Simulation summary

Within r²SCAN+rVV10, HfGeTe4 in Pmn21 is found to have a calculated VBM–CBM gap of 0.71 eV. Experimentally, HfGeTe4 (Cmc21) has a band gap of 0.6 eV (UV-vis-NIR absorption).

V2Te4O13 in P21/c was studied in HSE06 hybrid DFT, where its calculated VBM–CBM gap equals 3.69 eV.

Within DD-r²SCANH with spin-orbit coupling, NaCd(SCN)3 in P63/m is found to have a calculated VBM–CBM gap of 6.78 eV.

Within HSE06 hybrid DFT, ScSbO4 in P2/c is found to have a calculated VBM–CBM gap of 4.88 eV.

NaSnF3 in R3c was studied in HSE06 hybrid DFT, where its calculated VBM–CBM gap equals 5.18 eV.

Pt4SnSe6 in P3m1 was studied in HSE06 hybrid DFT, where its calculated VBM–CBM gap equals 1.36 eV.

Within HSE06 hybrid DFT, BaPb2Cl3F3 in P-62m is found to have a calculated VBM–CBM gap of 4.25 eV.

Ti3C2As in P63/mmc was studied in r2SCAN meta-GGA, where its calculated VBM–CBM gap equals 0.00 eV.

K2NbO3F in I4mm was studied in HSE06 hybrid DFT, where its calculated VBM–CBM gap equals 3.08 eV.

InTeCl in C2/m was studied in HSE06 hybrid DFT, where its calculated VBM–CBM gap equals 1.82 eV.

KSbCl6 in C2/c (start: r²SCAN) was studied in GW (G0W0@r²SCAN), where its calculated VBM–CBM gap equals 4.68 eV.

ZnTiN2 in Pmc21 was studied in HSE06 hybrid DFT, where its calculated VBM–CBM gap equals 3.45 eV.

Tl2SeO3 in C2/m was studied in HSE06 hybrid DFT, where its calculated VBM–CBM gap equals 3.43 eV.

SeSBr2 in Cc was studied in DD-RSH-CAM with spin-orbit coupling, where its calculated VBM–CBM gap equals 3.09 eV.

SrCa2I6 in P-31m was studied in DD-r²SCANH with spin-orbit coupling, where its calculated VBM–CBM gap equals 5.70 eV.

Within HSE06 hybrid DFT, Th2AsO5F in P-1 is found to have a calculated VBM–CBM gap of 5.38 eV.